Simulation summary

HISS+SOC run on Sr2Zn3CdO6 [C2], on the lattice of Ba2Zn3CdO6 finished: calculated Eg (direct) = 3.144 eV
r²SCAN run on Al4As3Sb [Pmm2], at 3 GPa finished: calculated Eg (direct) = 1.133 eV
r2SCAN0 run on Ga4AlAs5 [Imm2] finished: calculated Eg (direct) = 2.473 eV; vs measured: Al0.2Ga0.8As (alloy, F-43m): band gap = 1.7 eV (film, host layers of quantum well solar cell)
optB88-vdW run on MgMoN2 [P63/mmc], -3% biaxial strain in the (10-10) plane finished: calculated Eg (direct) = 1.351 eV
PBEsol0 run on Ca3Hf2PbO9 [P-3m1] finished: calculated Eg (direct) = 5.521 eV
HSE06 run on AgZnSO4F [C2/c] finished: calculated Eg (direct) = 4.530 eV
LDA run on Sn3SSe5 [P3m1], at 2 GPa finished: calculated Eg (direct) = 0.716 eV; vs measured: Sn3SSe5 (alloy, P-3m1) at ambient pressure: optical gap = 1.41 eV (300 K, piezoreflectance)
HSE06 run on RhAsSe [Pca21] finished: calculated Eg (direct) = 2.008 eV
r²SCAN run on AgCuMgSiSe4 [I-4] finished: calculated Eg (direct) = 1.143 eV
HSE06 run on PbBi2S4 [R-3m], using the CaBi2S4 cell parameters finished: calculated Eg (direct) = 1.224 eV
HSE06 run on La2InGaO6 [R-3] finished: calculated Eg (direct) = 5.053 eV
GGA-PBEsol run on ZnMoN2 [P63/mmc] finished: calculated Eg (direct) = 1.550 eV
HSE06 run on CdAl4As4Te [R3m] finished: calculated Eg (direct) = 1.562 eV, mh* (harmonic average over directions) = 0.376 m_0
r2SCANh run on Na2SrSbF [P4/mmm], using the Na2SrBiF cell parameters finished: calculated Eg (direct) = 1.947 eV
HSE06+D3(BJ) run on TiZr4S3Se7 [P3m1] finished: calculated Eg (direct) = 0.847 eV
r²SCAN run on Sn2Ge2STe3 [R3m], -1.5% (0001) biaxial strain finished: calculated Eg (direct) = 0.643 eV
M08-HX run on AlSi3C3N [Pm], using the GaSi3C3N cell parameters finished: calculated Eg (direct) = 6.772 eV
PBE0 run on Mg2ZnCdHf2O8 [Imm2] finished: calculated Eg (direct) = 5.408 eV, G_Hill = 63.78 GPa, isotropic Young's modulus in the Voigt–Reuss–Hill (VRH) scheme = 167.1 GPa, Poisson's ratio (Voigt–Reuss–Hill average) = 0.310, polycrystalline longitudinal elastic wave velocity vl = 5.806 km/s, isotropic aggregate VS = 3.047 km/s
GW (G₀W₀@r2SCAN) run on CuNbO3 [C2/m], -2% biaxial strain in the (001) plane finished: calculated Eg (direct) = 2.543 eV; vs measured: unstrained CuNbO3 (C2/m): smallest direct gap = 2.09 eV (powder, diffuse reflectance)
HSE06 run on ScCu2AlO4 [P-3m1] finished: calculated Eg (direct) = 3.635 eV
HLE17 run on copper cadmium germanium selenide (Cu2CdGeSe4) [I-4], using the Cu2ZnGeSe4 cell parameters finished: calculated Eg (direct) = 0.625 eV; vs measured: unstrained Cu2CdGeSe4 (α, stannite type, I-42m): band gap = 1.29 eV
HISS run on In4AlSb5 [I-4m2], +2.25% shear, axes [110] and [001] finished: calculated Eg (direct) = 1.003 eV, strain energy = 1.903 meV atom⁻¹, shearing stress (τ) = 0.818 GPa
r2SCAN+D3(BJ)-ATM run on SrCaBi2O6 [R3] finished: calculated Eg (direct) = 2.681 eV
HSE06 run on HgZn4Se2Te3 [R3m], +2.4% [11-20] uniaxial strain finished: calculated Eg (direct) = 0.595 eV